MACE-MPA-0 (machine-learned potential) run on CrTiN2 [P63/mmc] finished: E_form = -1.0 eV/atom
DFT (PBEsol) run on Ta2Mo2CN3 [C2/m] finished: V/N = 10 Å3/atom
DFT (PBE) run on Ru2Al3 [I4/mmm] finished: unit-cell parameter a = 3.103 Å, c-axis lattice parameter = 14.34 Å, density = 6.807 g/cm^3, average nearest-neighbor distance = 2.558 Å
MACE-MPA-0 (machine-learned potential) run on La2LuAl3O9 [Cmmm] finished: V/N = 11 Å3/atom
PET-MAD-S 1.6 (machine-learned potential) run on TiNbAl6 [P4/mmm] (remark: without LO-TO splitting) finished: highest-frequency Γ mode without LO–TO splitting = 352 cm^-1
DFT (PBE) run on SnSeO5 [Pnma], same cell size and shape as SnSO5 finished: average nearest-neighbor distance = 1.716 Å, avg. NN distance at the Se site (4 neighbors) = 1.653 Å
r2SCAN meta-GGA run on ordered CdSe0.25S0.25Te0.5 [Pm], (001) in-plane biaxial strain of +1.2% finished: unit-cell parameter a = 7.357 Å, b = 4.494 Å, c-axis lattice parameter = 7.599 Å, density = 5.392 g/cm^3, average nearest-neighbor distance = 2.662 Å, minimum distance from S to its nearest neighbors = 2.561 Å
GFN1-xTB (tight binding) run on ordered W0.75Mo0.25SSe [P3m1], (0001) in-plane biaxial strain of -2% finished: me* = 0.96 m_e
DFT (PBE) run on FeCoPt2 [F-43m] finished: density = 14.81 g/cm^3, average nearest-neighbor distance = 2.640 Å, unit-cell parameter a = 6.096 Å, avg. NN distance at the Pt site (8 neighbors) = 2.640 Å
r2SCAN meta-GGA run on Cs2SnBrClI4 [I4mm], +1.5% biaxial strain in the (001) plane finished: unit-cell parameter a = 8.356 Å, c-axis lattice parameter = 11.19 Å, density = 4.284 g/cm^3, average nearest-neighbor distance = 3.026 Å, minimum distance from Br to its nearest neighbors = 2.648 Å, longest Br–neighbour distance in the first coordination sphere = 2.648 Å
DFT (PBEsol) run on InNbO2Te2 [P21], -2% [001] uniaxial strain finished: longest O–neighbour distance in the first coordination sphere = 1.973 Å, avg. transverse strain εT = 0.426 %
PBE+D4 run on InGaAl3P5 [Imm2], -2.4% biaxial strain in the (010) plane finished: directionally averaged hole effective mass (harmonic mean) = 0.310 m_e, strain-induced change in total energy = 12.60 meV atom⁻¹, half-trace of the in-plane stress tensor (compression negative) = -4.093 GPa
HSE06@PBE run on In2SbCl [Pmn21] finished: calculated minimum direct band gap = 0.895 eV
DFT (PBEsol) run on B1 cadmium sulfide finished: V/N = 20 Å3/atom [observed: CdS (F-43m): volume = 24.81 Å³/atom (diffraction)]
DFT (PBE) run on HfCo2P12 [C2/c] finished: maximum spin magnetic moment on a single atom = 0.000 Bohr magnetons
DFT (PBE) run on ZrWSe5 [I4mm], P = 3 GPa finished: unit-cell parameter a = 6.900 Å, c-axis lattice parameter = 11.01 Å, density = 4.243 g/cm^3, average nearest-neighbor distance = 2.380 Å, minimum distance from Zr to its nearest neighbors = 2.447 Å, longest Zr–neighbour distance in the first coordination sphere = 2.533 Å
DFT (PBEsol) run on CdBiS2Cl [Pnma], (100) in-plane biaxial strain of -3% finished: directionally averaged hole effective mass (harmonic mean) = 3.479 m_e, strain-induced change in total energy = 9.088 meV atom⁻¹, half-trace of the in-plane stress tensor (compression negative) = -2.024 GPa
DFT (PBEsol) run on W3Ag2 [Fmmm], (100) in-plane biaxial strain of +1.2% finished: V/N = 16 Å3/atom
HSE06 hybrid DFT run on GeTiO4 [P-6m2] finished: calculated energy gap = 5.8 eV
PBE+D3 run on BeSiCO [Pm] (remark: doubtful: it includes the strain energy of another functional's geometry) finished: relative energy vs. I212121 ordering = 111.9 meV atom⁻¹
DFT (PBEsol) run on GdGa2AlO6 [R3] finished: V/N = 10 Å3/atom
DFT (PBEsol) run on Y2HgSe4 [P3m1], P = 1.5 GPa finished: unit-cell parameter a = 4.612 Å, c-axis lattice parameter = 12.08 Å, density = 5.181 g/cm^3, average nearest-neighbor distance = 2.617 Å, avg. NN distance at the Hg site (4 neighbors) = 2.717 Å
DFT (PBE) run on Pb3ZrTi2O9 [Cm] (remark: doubtful: it includes the strain energy of another functional's geometry) finished: E_form = -2.3 eV/atom
PBE+U run on ferric oxide [R-3c] finished: magnetic moment per atom = 2.0 Bohr magnetons per atom [observed: Fe2O3 (γ, Fd-3m): saturation moment per atom = 0.46 μB (extrapolated to 0 K)]
PBE+SOC run on GaAl2Sb3 [P3m1], (10-10) in-plane biaxial strain of +2.4%, no out-of-plane cell relaxation (remark: doubtful: the gap is so narrow that the bands may be crossed or inverted) finished: calculated energy gap = 0.0 eV
HSE06@PBE run on GaAl2B3N6 [Cm], +1.5% [100] uniaxial strain finished: calculated minimum direct band gap = 5.517 eV
rVV10 run on RuCu2Al6 [P-3m1] (remark: doubtful: it includes the strain energy of another functional's geometry) finished: E_form = -0.2 eV/atom
DFT-LDA run on TaGa [P4/mmm] finished: V/N = 16 Å3/atom
DFT (PBEsol) run on Ti2V2AlN3 [P63mc] finished: D(E) averaged from about 0.4 eV below to about 0.4 eV above EF = 0.560 states/eV per atom
r2SCAN meta-GGA run on LuIn2GaO6 [P-6m2] finished: stiffness matrix element C33 = 256.3 GPa, stiffness matrix element C44 = 69.87 GPa, Poisson's ratio νH in the Hill approximation = 0.344, vL (polycrystal) = 5.819 km/s, polycrystalline transverse sound velocity = 2.837 km/s, Debye characteristic temperature from elastic data = 405.9 K
r2SCAN+rVV10 run on ordered InSe0.5S0.5 [P3m1], P = 4.5 GPa finished: directionally averaged hole effective mass (harmonic mean) = 0.263 m_e
DFT (PBEsol) run on Ba3HfPb2O9 [P4/mmm] finished: E_form = -2.4 eV/atom